Formula  Symmetry  Case  Functional  Remark  Result  experiment
fluorite-type Al2Cu  Fm-3m, no. 225  Fm-3m starting geometry  PBEsol  -  enthalpy of formation -0.2 eV atom⁻¹  Al2Cu (I4/mcm): formation enthalpy -9.75 kcal/mol (298 K)
Bi2Se3  -  sheet  HSE06  -  E_vac − E_VBM 6.4 eV  -
W4NS  I-4m2, no. 119  -  AM05  -  volume 14 Å3/atom  -
WC-type vanadium mononitride  -  -  PBE  -  density of states at the Fermi level 0.129 states/eV per atom; total energy with respect to the NaCl-type structure -197.2 meV/atom  -
CuPt-ordered GaP0.5As0.5  -  -  PBE+D3(BJ)  doubtful: it includes the strain energy of another functional's geometry  enthalpy of formation -0.3 eV atom⁻¹  -
ilmenite-type MnCoO3  -  -  HSE06  -  largest local magnetic moment (spin contribution) 2.603 μB  -
MnFe2Nb2O8  C2/c  -  PBE+U  -  total magnetic moment per atom 0.0 Bohr magnetons per atom  -
trirutile magnesium tantalate  -  -  GLLB-SC  -  directionally averaged hole effective mass (harmonic mean) 1.896 m₀  -
RuO2  P42/mnm  +0.5% uniaxial strain along [001]  PET-MAD-S 1.6 (machine-learned potential)  without LO-TO splitting  highest-frequency Γ mode without LO–TO splitting 701 cm^-1  unstrained RuO2 (rutile, P42/mnm): highest zone-centre phonon 716 cm⁻¹ (single crystal, B2g, highest of Raman-active modes only, Raman scattering)
GeIn2S2Te2  I-4m2, no. 119  -  MACE-MPA-0 (machine-learned potential)  without LO-TO splitting  highest-frequency Γ mode without LO–TO splitting 205 cm^-1  -
Ba2PbHfO6  P4/mmm, no. 123  -  HSE06  -  theoretical VBM–CBM gap 2.6 eV  -
hexagonal cadmium sulphide  -  -  PBE  -  volume 26 Å3/atom  volume 25.12 Å³/atom (diffraction)
ordered IrAuGa1.5Al1.5  Pm, no. 6  uniaxial strain ∥ [001]: -1.6%  PBE  -  D(E) averaged from about 0.2 eV below to about 0.2 eV above E_F 0.207 states/eV per atom  -
GeSi2N4  P2_1/m, no. 11  under biaxial strain of +1% in the (001) plane  PBE  -  maximum distance from Ge to its first-shell neighbors 1.874 Å; strain perpendicular to the (001) plane -0.716 %  -
BaAg2GeS4  I-42m, no. 121  -  PBEsol  -  cell length a 6.733 Å; c lattice constant 8.082 Å; ρ_calc 5.021 g/cc; mean nearest-neighbour (NN) spacing 2.432 Å; minimum first-shell distance around Ag 2.554 Å; maximum distance from Ag to its first-shell neighbors 2.554 Å  a = 6.828, c = 8.017 Å (diffraction), density 4.898 g/cm³ (tetragonal, calculated from X-ray cell)
ordered InP0.5Sb0.5  C222, no. 21  -  PET-OMat-S (machine-learned potential)  -  lowest Γ-point phonon frequency excluding acoustic modes (imaginary reported as negative) 23.21 cm^-1  -
SnSSe  P-3m1, no. 164  -2.4% biaxial (0001) strain at constant perpendicular cell length  PBE+D3(BJ)  without LO-TO splitting  highest-frequency Γ mode without LO–TO splitting 338 cm^-1  -
ScHfCu2  P4/mmm, no. 123  +1% uniaxial deformation along [100], cell otherwise fixed  PBEsol  without LO-TO splitting  highest-frequency Γ mode without LO–TO splitting 217 cm^-1  -
InGaPSb  P3m1  -2.4% biaxial strain in the (0001) plane  LDA  -  strain energy E_s 14.07 meV/atom; average in-plane stress (σ_xx + σ_yy)/2 (tensile > 0) -3.703 GPa  -
ordered NiGe0.25Si0.75  R3, no. 146  -  MACE-MPA-0 (machine-learned potential)  -  modulus of rigidity (Hill average) 55.21 GPa; modulus of elasticity (Hill average) 149.8 GPa; C11 264.8 GPa; C12 131.6 GPa; C13 137.2 GPa; C33 230.0 GPa  -
B2CoNi  P4/mmm  -  PBE  without LO-TO splitting  highest-frequency Γ mode without LO–TO splitting 440 cm^-1  -
yttrium niobate  Cmmm, no. 65  -  HSE06@PBE  -  theoretical min. direct gap 4.474 eV  YNbO4 (C2/c): optical gap 4.1 eV (absorbance spectrum)
ordered In0.75Ga0.25P  P-43m, no. 215  -  PET-OMat-S (machine-learned potential)  -  volume 25 Å3/atom  -
MgFeGeO4  Pnma, no. 62  -  r2SCAN  -  total magnetic moment per atom 0.0 Bohr magnetons per atom  -